Computed values

Cd3AsCl3 [Pm] | revTPSS | mean electron mass 0.20 m_e
Al5Ga2As4Sb3 [R3m] | PET-OMat-S (machine-learned potential) | bulk modulus 55 GPa
Ge4SeTe3 [Cm] | rSCAN | hole mass (harmonic mean over directions) 0.132 m_e
YRu2Li3 [P6/mmm] | DFT-HSE06 | volume 16.4 Å³/atom
Al3SiCP2N [Pm], Pm chemical order, 46% hetero-pairs | DFT-PBEsol | volume 14.5 Å³/atom
Fe2MoMnAs4 [Pm] | DFT-HSE06 | energy of formation -0.20 eV/atom
Al2Ca4Ge2AsP [Pm] | DFT-r2SCAN | onset of strong absorption (10 per μm) 1.756 eV | reflectance at 589 nm 40.09 % | refractive index at 589 nm 4.130 | refractive index at 193 nm 1.080 | extinction coefficient at 193 nm 2.034
Sr2CdPBi [P21/m] | DFT-PBEsol | volume 31.8 Å³/atom
Ga4CoSc5 [P4/mmm], -3% biaxial strain in (001), no Poisson relaxation | DFT-PBEsol | density of states within about 0.2 eV of the Fermi level 0.426 states/eV per atom | spin polarisation near the Fermi level 1.74 % | largest spin moment on one atom 0.689 μB | magnetocrystalline anisotropy (positive for an easy axis) 0.000 meV/atom | magnetocrystalline anisotropy per volume (positive for an easy axis) -0.004 MJ/m³ | orbital moment of the most magnetic element 0.030 μB
TiSOCl6 [P-1], under 2 GPa pressure | r2SCAN+D3(BJ) | longest distance from Ti to its first shell of neighbours 2.452 Å | change in volume -10.76 %
Ba3MoO6 [C2/m] | DFT-HSE06 | lattice constant a 10.48 Å | lattice constant b 6.089 Å | lattice constant c 6.280 Å | density 5.992 g/cm³ | mean distance to the nearest neighbour 2.135 Å | β of the conventional cell 123.3 °
Li2Si3O7 [Pbcm], +0.8% uniaxial strain along [100] | DFT-HSE06 | lattice constant a 6.036 Å | lattice constant b 4.883 Å | lattice constant c 19.66 Å | density 2.409 g/cm³ | mean distance to the nearest neighbour 1.658 Å | shortest distance from O to its first shell of neighbours 1.580 Å; vs expt.: Li2Si3O7 (Pbcm): a = 5.997, b = 4.869, c = 19.648 Å (298 K, diffraction, on the paper's own axes)
GaIn6P7 [R3] | GW (G0W0 from r2SCAN) | computed band gap 1.48 eV
C20H10Cl8O4 [P-1] | rVV10 | hole mass (harmonic mean over directions) 2.673 m_e
Pt4GeTe5 [R-3m] | DFT-PBEsol | bulk modulus 111 GPa
Pt3ReSc2Si4 [P-4m2] | MS0 | energy of formation -0.81 eV/atom
CrLiS2 [C2/m] | PET-OMat-S (machine-learned potential) | elastic Debye temperature 447.5 K
SnTiCl6 [Fm-3m] | optB86b-vdW | hole mass (harmonic mean over directions) 0.341 m_e
La2CoAg [P21/m] | DFT-PBEsol | energy of formation -0.16 eV/atom
PdCaP [P63/mmc], biaxially strained by -1% in the (10-10) plane | rMS-RPBEl | density of states within about 0.2 eV of the Fermi level 0.567 states/eV per atom | energy relative to the unstrained cell 1.743 meV/atom | mean in-plane stress, positive in tension -1.388 GPa
VNiLa2O6 [R-3], under 1.5 GPa pressure | DFT-HSE06 | largest spin moment on one atom 1.697 μB
CSe2 [P42/mnm], started as P41212 | rVV10 | volume 29.5 Å³/atom
Bi2PbO4 [C2/m] | HISS | computed smallest direct gap 2.654 eV | hole mass (harmonic mean over directions) 0.716 m_e
C10H10F6IN2P [C2/m], biaxially strained by -1.5% in the (100) plane | rVV10 | energy relative to the unstrained cell 0.240 meV/atom | mean in-plane stress, positive in tension -0.222 GPa
ordered Mg0.2Hg0.8S [P3m1], P3m1 chemical order, 10% hetero-pairs | DFT-HSE06 | density 6.452 g/cm³ | mean distance to the nearest neighbour 2.533 Å | lattice constant a 4.166 Å | lattice constant c 33.80 Å
rhombohedral perovskite AlBiO3, biaxially strained by -0.5% in the (11-20) plane | DFT-PBEsol | volume 10.9 Å³/atom
Fe2MnB2 [P4/mbm] | DFT-HSE06 | net moment 1.51 μB/atom
PtCoRh6 [Cmmm] | DFT-r2SCAN | volume 13.7 Å³/atom
Pb2SnSTe2 [I4/mmm], at 4.5 GPa | DFT-PBEsol | volume 28.1 Å³/atom
Al2In3N4Sb [R3m], under 3 GPa pressure | HLE17 | density of states within about 0.2 eV of the Fermi level 0.093 states/eV per atom
HgBrI [Cmc21], under 2 GPa pressure | r2SCAN+D3(BJ) | volume 32.1 Å³/atom
Sn2Si7C [R3m] | GFN1-xTB (tight binding) | volume 21.2 Å³/atom